When Al2 Co1 Ru1 [P4/mmm] is calculated with SevenNet-0 (machine-learned potential) (remark: without LO-TO splitting), the maximum zone-center phonon frequency (no LO-TO splitting) is 359 cm^-1.
When NaP [P4/mmm] is calculated with PBE (remark: without LO-TO splitting), the maximum zone-center phonon frequency (no LO-TO splitting) is 272 cm^-1.
When a sheet of SnO2 is calculated with r2SCAN (remark: without LO-TO splitting), the maximum zone-center phonon frequency (no LO-TO splitting) is 568 cm^-1.
We ran MACE-MPA-0 (machine-learned potential) on Co2 Cu1 [P-6m2] (remark: without LO-TO splitting) and found that its maximum zone-center phonon frequency (no LO-TO splitting) is 249 cm^-1.
When 2H-WS2 [P63/mmc] (-1.5% uniaxial strain along [11-20]) is calculated with SevenNet-l3i5+D3(BJ) (machine-learned potential) (remark: without LO-TO splitting), the maximum zone-center phonon frequency (no LO-TO splitting) is 441 cm^-1. In the lab, unstrained WS2 (P63/mmc) shows a highest zone-centre phonon of 438.3 cm⁻¹ (powder, 300 K, infrared reflectance).
We ran SevenNet-0 (machine-learned potential) on an atomically thin sheet of Bi2 S3 (+2.4% biaxial strain in its plane) (remark: without LO-TO splitting) and found that its maximum zone-center phonon frequency (no LO-TO splitting) is 234 cm^-1.
We ran PET-OMat-S (machine-learned potential) on Li3LaBi2 [P-3m1] (+2% biaxial strain in the (0001) plane) (remark: without LO-TO splitting) and found that its maximum zone-center phonon frequency (no LO-TO splitting) is 315 cm^-1.
We ran GFN1-xTB (tight binding) on BC8 C (remark: without LO-TO splitting) and found that its maximum zone-center phonon frequency (no LO-TO splitting) is 1352 cm^-1. As measured, C (diamond, Fd-3m) has a highest zone-centre phonon of 1332 cm⁻¹ (single crystal, T2g, Raman).
When H12 Pt1 Rb4 Ti1 [P-3m1] is calculated with PET-MAD-S 1.6+D3(BJ) (machine-learned potential) (remark: without LO-TO splitting), the maximum zone-center phonon frequency (no LO-TO splitting) is 2164 cm^-1.
When Ca2 Cl2 O1 [Cmmm] is calculated with LDA (remark: without LO-TO splitting), the maximum zone-center phonon frequency (no LO-TO splitting) is 491 cm^-1.
When Rb2 S5 Si3 Sr8 [Fmm2] is calculated with MACE-MPA-0 (machine-learned potential) (remark: without LO-TO splitting), the maximum zone-center phonon frequency (no LO-TO splitting) is 349 cm^-1.
When CsCl-type TaMo is calculated with PBE (remark: without LO-TO splitting), the maximum zone-center phonon frequency (no LO-TO splitting) is 221 cm^-1.